Calculated properties

Q: What does HSE06 give for Ba2Cu2AsSbF2 in #99 (+2.4% biaxial strain in the (001) plane, other dimensions held)?
A: The calculated band-gap energy is 0.00 eV.

Task: estimate the MACE-MPA-0 (machine-learned potential) result for HgZnSn2Sb4 in C2.
Answer: mean atomic volume 34.1 Å³ per atom

Q: What does r2SCAN give for the scandium aluminum gallium nitride Sc5AlGaN7 in #160?
A: The direction-averaged hole mass m_h (harmonic mean) is 0.537 mₑ.

Q: What does MEAM (force field) give for intermetallic Mn2Fe3Co5 in #123 (at 3 GPa)?
A: The mean atomic volume is 11.3 Å³ per atom.

Q: What does MACE-MPA-0 (machine-learned potential) give for Ni7CoIn4 in P-6m2?
A: The elastic stiffness constant C11 is 172.9 GPa, the elastic stiffness constant C12 is 187.3 GPa, the elastic stiffness constant C13 is 51.76 GPa, the elastic stiffness constant C33 is 272.5 GPa and the elastic stiffness constant C44 is 15.01 GPa.

Task: estimate the HSE06 result for the calcium hafnium zirconium antimonide Ca2HfZrSb4 in #10.
Answer: calculated band-gap energy 0.00 eV

Task: estimate the PBEsol+SOC result for the dysprosium copper silicide DyCu2Si2 in #139 (+2% uniaxial strain along [001]) (remark: doubtful: the cells may be in different spin or electronic states, so their differences needn't come from the stated change).
Answer: total magnetic moment per atom 0.93 Bohr magnetons per atom

Task: estimate the N12 result for intermetallic FeSn4 in #124 (+1.5% biaxial strain in the (001) plane).
Answer: density of states within about 0.2 eV of the Fermi energy 0.460 states/eV per atom

Q: What does PBEsol+SOC give for Pd2Al in P63/mmc?
A: The density of states within about 0.2 eV of the Fermi energy is 0.285 states/eV per atom.

Task: estimate the MACE-MPA-0 (machine-learned potential) result for Al2TaN3O in Immm (remark: without LO-TO splitting).
Answer: maximum zone-center phonon frequency (no LO-TO splitting) 955 cm-1

Task: estimate the optB88-vdW result for intermetallic Lu2Pt2In in #127 (remark: doubtful).
Answer: density of states within about 0.2 eV of the Fermi energy 0.488 states/eV per atom

Task: estimate the HSE06 result for wurtzite ZnSe in P63mc (-0.75% uniaxial strain along [1-100]).
Answer: mean atomic volume 23.1 Å³ per atom
In experiments on unstrained ZnSe (P63mc), the volume is 22.39 Å³/atom (diffraction).

Task: estimate the SevenNet-0 (machine-learned potential) result for Li3Au8 in C2/m.
Answer: mean atomic volume 17.0 Å³ per atom

Q: What does PET-OMat-S+D3(BJ) (machine-learned potential) give for Ag2SiS3 in #9?
A: The ΔH_f is -0.43 eV per atom.

Task: estimate the HSE06 result for Hf2Ti2Cd2AlGa in #25 (on the lattice of Hf2Ti2In2AlGa).
Answer: density of states within about 0.4 eV of the Fermi energy 0.697 states/eV per atom

Q: What does PBEsol0 give for SiGeO4 in Cmmm?
A: The calculated band-gap energy is 5.64 eV.

Q: What does r2SCAN give for CuAlTe2 in I-42d (-2.25% uniaxial strain along [001])?
A: The electron band mass is 0.45 mₑ.

Q: What does r2SCAN give for HfZrZnCuSn4 in #25?
A: The ΔH_f is -0.26 eV per atom.

Q: What does TPSS give for L12 Ni3In (+3.6% shear strain between [110] and [001])?
A: The density of states within about 0.2 eV of the Fermi energy is 0.876 states/eV per atom, the ⟨v_F⟩ is 2.576 10⁵ m/s, the DOS spin polarization near E_F is -58.33 %, the largest atomic spin magnetic moment is 0.279 μB, the strain energy E_s is 5.687 meV per atom and the shear stress is 4.017 GPa.

Task: estimate the PBEsol result for the tantalum rhodium boride TaRh2B4 in #71.
Answer: elastic Debye temperature θ_D 623.4 K

Q: What does PET-OMat-S (machine-learned potential) give for the calcium tin sulfide CaSnS2 in #123?
A: The B_0 is 55 GPa.

Task: estimate the r2SCAN result for SrLuF5 in C2/c (remark: doubtful).
Answer: direction-averaged hole mass m_h (harmonic mean) 5.587 mₑ

Task: estimate the LDA result for intermetallic MoPtGa in #65.
Answer: density of states within about 0.2 eV of the Fermi energy 0.585 states/eV per atom

Q: What does PET-OMAD-S (machine-learned potential) give for intermetallic TiPdPt6 in #12?
A: The min. optical phonon freq. at Γ (imag. as negative) is 79.48 cm-1.

Q: What does LDA give for InGa5AsP5 in P3m1 (remark: doubtful: it includes the strain energy of another functional's geometry)?
A: The ΔH_f is -0.32 eV per atom.

Q: What does PBEsol+U give for the manganese zirconium fluoride MnZrF6 in #148?
A: The total magnetic moment per atom is 0.62 Bohr magnetons per atom.

Task: estimate the PBEsol result for CrIr2 in I4/mmm.
Answer: mean atomic volume 13.2 Å³ per atom

Task: estimate the PBEsol result for the indium aluminum antimonide In2AlSb3 in #12.
Answer: length of lattice vector a 6.693 Å, b lattice parameter 5.282 Å, unit cell dimension c 8.829 Å, calculated density 6.806 g/cm3, mean distance to the closest neighbouring atom 2.903 Å and conventional unit cell angle β 103.5 deg

Task: estimate the r2SCAN result for intermetallic V5MnFe4 in #123 (remark: doubtful).
Answer: density of states within about 0.2 eV of the Fermi energy 0.690 states/eV per atom, DOS spin polarization near E_F 29.44 %, largest atomic spin magnetic moment 2.904 μB and orbital contribution to the magnetic moment of the most magnetic element 0.043 μB

Q: What does PBEsol give for the scandium cobalt gallium germanide Sc2CoGaGe in #12 (-3% uniaxial strain along [100])?
A: The mean atomic volume is 16.5 Å³ per atom.

Q: What does PBEsol give for intermetallic Rh4CuAl3 in #166 (+1% uniaxial strain along [1-100])?
A: The density of states within about 0.2 eV of the Fermi energy is 0.369 states/eV per atom, the strain energy E_s is 1.044 meV per atom and the uniaxial normal stress (compression negative) is 2.667 GPa.

Q: What does PBEsol give for intermetallic Cr3Rh13 in #38 (at 8 GPa) (remark: doubtful)?
A: The total magnetic moment per atom is 0.05 Bohr magnetons per atom.